Calculated properties

At the HSE06 level, MgGeN2 in I-42d shows a theoretical E_gap of 3.96 eV. Measurements on MgGeN2 (Pna21) find a band gap of 4.28 eV (film, optical transmittance).
According to r2SCAN, ThMgSbN in P63mc has a density ρ of 7.18 g/cm3, a decomposition energy ΔEd (compound minus competing phases) of 173 meV/atom and a cohesive energy per atom of 4.90 eV per atom.
At the r2SCAN level, TaNiPt in I4mm shows a shear modulus of 78 GPa and a Young's modulus E of 213 GPa.
According to r2SCAN, HfZr2 in Cmcm has a ΔHf of 0.01 eV per atom.
At the r²SCAN+rVV10 level, K2Bi2Ti3O10 in Aea2 shows an average electron effective mass of 1.44 m_e.
At the r2SCAN level, Ta4WNi15 in I4/m shows a density ρ of 12.45 g/cm3, a decomposition energy ΔEd (compound minus competing phases) of 3 meV/atom, a cohesive energy per atom of 5.76 eV per atom and a Fermi-level density of states of 0.34 per eV per atom.
At the the study of doping limits (r²SCAN, against HSE06's band edges) level, Mg7Cd5O12 in P-3m1 shows a p-type Fermi-level pinning energy above the valence-band maximum of 0.01 eV and an n-type doping limit below the conduction band minimum of -1.42 eV.
At the r2SCAN level, the (001) face of Ni2SiP3 in P21 (slab: large) shows a r²SCAN adsorption energy of C of 3.19 eV, a r²SCAN adsorption energy of O of 0.08 eV and a r²SCAN adsorption energy difference ΔE_C* − ΔE_O* of 3.11 eV.
According to r2SCAN, KLiTiSiO5 in P4/nmm has a total magnetic moment per atom of 0.00 μB/atom.
According to r2SCAN, Mn2Rh3Bi in P-3m1 has an average volume per atom of 15.7 Å^3/atom.
According to r2SCAN, the (100) face of Rh2O3(II)-type Cr2O3 has an adsorption energy of the undissociated H2 molecule with the r²SCAN meta-GGA of -0.26 eV.
According to r²SCAN+rVV10, Pt3Bi4Te2 in P31m has a density ρ of 11.77 g/cm3, a decomposition energy ΔEd (compound minus competing phases) of 27 meV/atom, a cohesive energy per atom of 4.04 eV per atom and a Fermi-level density of states of 0.38 per eV per atom.
According to r2SCAN, YAG (Y3Al5O12) in Ia-3d has a total magnetic moment per atom of 0.00 μB/atom.
According to r2SCAN, the (001) face of BeS in P21 has a γ_surf of 0.65 J/m².
According to r2SCAN, NaNb6O5(BO3)2 in P-3m1 (face: (0 0 1)) has a weighted surface energy of the Wulff shape of 0.53 J/m², an area fraction of the dominant facet family in the Wulff shape of 75 %, a Wulff shape flatness of 6.1, an elongation of the equilibrium crystal habit of 1, a particle sphericity from the Wulff construction of 0.56 and a relative area of the {0001} form in the equilibrium morphology of 75 %.
At the r2SCAN level, TlVO3 in Pbcm shows a weighted surface energy of the Wulff shape of 0.25 J/m², a Wulff shape flatness of 1.23, an elongation of the equilibrium crystal habit of 1.6 and a 5 nm particle formation energy of -2.065 eV per atom.